- tetragonal LaRhPF(101) slab in P4/nmm, tetragonal, slab thickness = 10.7 Å: r²SCAN+SOC calculated Eg 0.00 eV
- monoclinic Ga2AlInP3As in Cm, monoclinic: LDA (VWN) calculated Eg 1.00 eV
- tetragonal RuAl2(001) slab in I4/mmm, tetragonal, slab thickness = 4.2 Å: PBEsol+DMFT calculated Eg 0.00 eV; vs expt.: bulk RuAl2 (Fddd): band gap = 0.3 eV (polycrystal, 95% dense, Arrhenius fit of resistivity above 500 K)
- rhombohedral Ga4Al2PSb5 in R3, rhombohedral: HSE12s calculated Eg 0.67 eV
- orthorhombic La2NiSb(010) slab in Pnma, orthorhombic, slab thickness = 11.2 Å: hybrid DFT (HSE06) calculated Eg 0.00 eV
- monoclinic CsRb4F5 in C2/m, monoclinic: hybrid DFT (HSE06) calculated Eg 7.39 eV
- rhombohedral Sc4Pt2CuZn(11-20) slab in R-3m, rhombohedral, slab thickness = 6.9 Å: HISS calculated Eg 0.00 eV
- monoclinic CaOCl in C2/m, monoclinic, two-dimensional (2D) nanosheet, layer count 1: HSE06+D3 calculated Eg 5.19 eV
- rhombohedral TiTaCN(11-20) slab in R3m, rhombohedral, slab thickness = 6.1 Å: BEEF-vdW calculated Eg 0.00 eV
- monoclinic FeSbTe in P2_1/c, monoclinic: hybrid DFT (HSE06) calculated Eg 0.76 eV
- Zr5AlPb2 in I4/mcm, (101) surface, 12.3 Å film: DFT-PBEsol calculated Eg 0.00 eV
- orthorhombic Pb4S3Se(100) slab in Pmmn, orthorhombic, slab thickness = 10.5 Å: hybrid DFT (HSE06) calculated Eg 0.40 eV